DFT results

rhombohedral cadmium cyanamide (R-3m, No. 166), -1.6% biaxial strain in the (0001) plane / DFT (r2SCAN) / volume 13 Å^3/atom; vs expt.: unstrained CdCN2 (R-3m): volume = 13.10 Å³/atom (diffraction)
trigonal MoWSn2S8 (P3m1, No. 156), -1% uniaxial strain along [1-100] / r2SCAN+D3(BJ) (remark: doubtful: the cells may differ in a second way, such as a distortion that only some of them made, so their differences needn't come from the stated change) / volume 20 Å^3/atom